LiAlH4 (space group P-43m), (110)-oriented surface, d_slab = 11.3 Å; DFT-PBEsol; E_vac − E_VBM: 7.01 eV
wurtzite CdTe (space group P63mc), (11-20)-oriented surface, d_slab = 9.2 Å; DFT-PBEsol; E_vac − E_VBM: 5.42 eV [experimental value: CdTe (F-43m): ionisation energy = 5.8 eV]
ordered AlAs0.5Sb0.5 (space group R3m), (11-20)-oriented surface, d_slab = 10.6 Å; PBE0@PBE; E_vac − E_VBM: 5.66 eV
SiO2 (space group I41/amd), (100)-oriented surface, d_slab = 5.3 Å; DFT-PBEsol; E_vac − E_VBM: 6.84 eV [experimental value: SiO2 (amorphous): ionisation energy = 9.4 eV]
ScGe2SbSe5, freestanding sheet; DFT-r2SCAN (remark: doubtful); E_vac − E_VBM: 6.43 eV
ordered Cd0.5Zn0.5Se (space group P3m1), (11-20)-oriented surface, d_slab = 6.3 Å; DFT-PBEsol; E_vac − E_VBM: 5.90 eV
PbSnSSe (space group R3m), (11-20)-oriented surface, d_slab = 12.6 Å; DFT-HSE06; E_vac − E_VBM: 4.97 eV
ordered Hg0.5Zn0.5S (space group P3m1), (11-20)-oriented surface, d_slab = 7.9 Å; HSEsol; E_vac − E_VBM: 6.59 eV
Ga2In3As5 (space group R3m), (11-20) surface, 8.4 Å film; DFT-PBEsol; E_vac − E_VBM: 4.95 eV
KCaCO3F, (11-20)-cut slab, ≈8 Å thick, O → S substitution at the outermost O sites; r²SCAN+rVV10; E_vac − E_VBM: 5.80 eV
Si2CGe (space group P3m1), (11-20)-oriented surface, d_slab = 3.5 Å; DFT-PBE; E_vac − E_VBM: 4.50 eV
TiSSe (space group P63mc), freestanding sheet, 1-layer; PBE+D3(BJ); E_vac − E_VBM: 6.17 eV
ordered ZnSe0.5Te0.5 (space group P3m1), (11-20)-oriented surface, d_slab = 6.2 Å; HSEsol; E_vac − E_VBM: 6.22 eV
chalcopyrite AgGaS2, (110)-oriented surface, d_slab = 10.2 Å; r²SCAN+D4; E_vac − E_VBM: 6.21 eV
ordered CdS0.25Se0.75 (space group Cm), (010)-oriented surface, d_slab = 6.5 Å; HSE06@PBE; E_vac − E_VBM: 6.48 eV
delafossite CuInO2 (space group R-3m), (11-20) surface, 10.1 Å film; LDA+U; E_vac − E_VBM: 5.23 eV
InS (space group P63/mmc), freestanding sheet, 2-layer; DFT (LDA); E_vac − E_VBM: 6.30 eV
β-ZrNCl, freestanding sheet, 1-layer; vdW-DF-C09; E_vac − E_VBM: 6.70 eV
ordered In0.5Al0.5Sb (space group I-42d), (110)-oriented surface, d_slab = 4.5 Å; DFT-PBEsol; E_vac − E_VBM: 4.99 eV
rhombohedral Bi2Se3 (space group R-3m), freestanding sheet, 2-layer; PBEsol+D3; E_vac − E_VBM: 5.61 eV
InGaSe2 (space group R3m), sheet, 2 layers; PBEsol+D3 (remark: doubtful); E_vac − E_VBM: 5.17 eV
ordered Ga0.5Al0.5P, (11-20)-cut slab, ~8 Å slab cut parallel to {110} of the cubic parent structure, with N occupying the outermost P sites; DFT-PBEsol; E_vac − E_VBM: 4.96 eV
In2Al2N3As (space group Cm), (010) surface, 5.3 Å film; DFT-PBEsol; E_vac − E_VBM: 5.09 eV
CaHgF2I2 (space group R-3m), (11-20)-oriented surface, d_slab = 7.8 Å; WC; E_vac − E_VBM: 6.04 eV
chalcopyrite AgGaSe2 (space group I-42d), (110) surface, 6.3 Å film; DFT-PBEsol; E_vac − E_VBM: 5.76 eV
orthorhombic GeS, freestanding sheet, 3-layer; revPBE; E_vac − E_VBM: 4.79 eV [experimental value: GeS (orthorhombic (GeS-type, Pnma)): ionisation energy = 5.7 eV (photoemission)]
A-type Lu2O3 (space group P-3m1), (0001)-oriented surface, d_slab = 11.5 Å; DFT-PBEsol; E_vac − E_VBM: 6.51 eV
ZrPI, neutral vacancy on the Zr sublattice (V_Zr) in a sheet, supercell size: 36 atoms; r²SCAN+rVV10 (remark: doubtful); E_vac − E_VBM: 5.51 eV
ZB GaAs, (110)-oriented surface, d_slab = 16.0 Å; DFT (LDA); E_vac − E_VBM: 5.08 eV [experimental value: ionisation energy = 5.47 eV (single crystal, (110) face, cleaved surface, photoelectric yield spectra)]
PbSn2O3 (space group P21/m), (010)-oriented surface, d_slab = 5.9 Å; HSE06@PBE; E_vac − E_VBM: 5.00 eV
PbSe (space group Cmcm), freestanding sheet, 2-layer; rev-vdW-DF2; E_vac − E_VBM: 4.63 eV
WSSe (space group P-3m1), freestanding sheet, 3-layer; DFT (LDA) (remark: doubtful); E_vac − E_VBM: 5.31 eV